SOGGA run on RbScS2 (P63/mmc) finished: volume = 23 Å3/atom [experiment: RbScS2 (R-3m): volume 23.98 Å³/atom (293 K, diffraction)]
r²SCAN run on Mg2Cd3SSe4 (R3m), +1.5% (0001) biaxial strain finished: volume = 28 Å3/atom
PBEsol run on NbV2Rh3 (P4/mmm) finished: volume = 14 Å3/atom
r2SCAN+D4 run on Ga4NAs3 (Cm) finished: volume = 19 Å3/atom
vdW-DF3-opt2 run on 2H-silver aluminate finished: volume = 11 Å3/atom [experiment: volume 11.09 Å³/atom (diffraction)]
r²SCAN run on ScZnGaSi (Pmmm) finished: volume = 16 Å3/atom
PBEsol run on V2Pd8NiRu (C2/m), under uniaxial strain of +1.6% in the [010] direction finished: volume = 14 Å3/atom
MACE-MPA-0 (machine-learned potential) run on Cu3AgCl4 (I-42m) finished: volume = 22 Å3/atom
PBEsol run on Hg2MgSeTe2 (Cm) finished: volume = 32 Å3/atom
MACE-MPA-0 (machine-learned potential) run on Heusler TiCo2Sn (Fm-3m) finished: volume = 14 Å3/atom [experiment: volume 13.91 Å³/atom (diffraction)]
r²SCAN run on Ag3VSe4 (P-43m) finished: volume = 29 Å3/atom
r²SCAN run on ZnCdHg2S4 (I-4) finished: volume = 24 Å3/atom
r2SCAN+SOC run on YPdCd4 (F-43m) finished: volume = 21 Å3/atom
SevenNet-l3i5 (machine-learned potential) run on VNi2Si3 (P-4m2) finished: volume = 13 Å3/atom
SevenNet-0 (machine-learned potential) run on MoCo2 (Fd-3m) finished: volume = 12 Å3/atom
PBEsol run on SrCaY2Au4Zn4 (C2/m) finished: volume = 22 Å3/atom
PET-OMat-S (machine-learned potential) run on TiNb (Fd-3m) finished: volume = 18 Å3/atom
HSE06 run on L12 Pt3Mg finished: volume = 15 Å3/atom [experiment: Pt3Mg (P4/mmm): volume 14.00 Å³/atom (diffraction)]
PBEsol run on PdAl2 (Fm-3m) finished: volume = 17 Å3/atom
HISS run on PdB (Cmcm) finished: volume = 10 Å3/atom
HSE12s run on B8 aluminum phosphide, under an applied pressure of 2 GPa finished: volume = 16 Å3/atom
PET-OMAD-S+D3(BJ) (machine-learned potential) run on Mg2SO (Cmmm) finished: volume = 17 Å3/atom
PET-OMat-S (machine-learned potential) run on Ca2HfZrAs4 (P2/m) finished: volume = 23 Å3/atom
SCAN run on Si3C (P3m1), under an applied pressure of 15 GPa finished: volume = 13 Å3/atom